Computed values

formula  space group  system  expt.  method  calculated band-gap energy [eV]
Li3TaSe4  P-43m  -  -  LDA  2.51
TiRhAs  F-43m  -1% [111] uniaxial strain  -  SCAN+rVV10  1.04
CaCuO2  Cmmm  -  CaCuO2 (P4/mmm): band gap = 1.5 eV  PBEsol  0.00
YTaAs  I4/mmm  -  -  r2SCAN  0.00
BaTa2As2O11  R-3m  (11-20) in-plane biaxial strain of -2.4%  -  GW (G0W0 from HSE06)  5.24
Ca2AgZn  P4/mmm  -  -  HSE06  0.00
orthorhombic BaSi2  Pnma  +1.6% biaxial strain in the (010) plane  unstrained BaSi2 (orthorhombic BaSi2 type, Pnma): band gap = 1.3 eV (300 K, indirect)  PBEsol0  2.04
MnZrF6  Fm-3m  on the lattice of MnTiF6  -  DD-r2SCANH  8.47
AlB2N3  Cmc21  at 12 GPa  -  evGW0@PBEsol  6.07
Zr3CuAu5Al3  Imm2  -  -  N12  0.00
CaPdSn  P4/nmm  -  -  HISS  0.00
TaW2MoP4  P-6m2  -  -  r2SCAN  0.00
Ca2SnTe3  Immm  -  -  HSE06  1.54
digallium trisulfide (Ga2S3)  Imm2  -  Ga2S3 (Cc): band gap = 3.2 eV  LAK  2.35
BaAl2H2  P-3m1  -  -  PBEsol  0.00
ScAlSi  I4/mmm  -  -  HSE06  0.00
silicon(IV) oxide (SiO2)  C2  (010) in-plane biaxial strain of -1.6%  unstrained SiO2 (phase not stated): band gap = 9.0 eV (indirect)  evGW0@r2SCAN  9.27
Y3Hg2Ga  P4/mmm  -  -  r2SCAN  0.00
Li3GaP2O8  C2/m  -  -  r2SCANh  6.08
Ru3Sb2  P-3m1  -  -  HSE06  0.00
YScIn2N4  P4/mmm  (001) in-plane biaxial strain of +1.2%  -  revM11  5.50
BaCaMgTe3  Cmcm  ε_biax = +3% in the (100) plane, all other strains zero  -  HSE06  2.38
YTi2N3  P-3m1  fixed YZr2N3 cell  -  r2SCAN  0.00
strontium monoaluminate (SrAl2O4)  C2  -  SrAl2O4 (P21): band gap = 6.5 eV  HSE06  5.89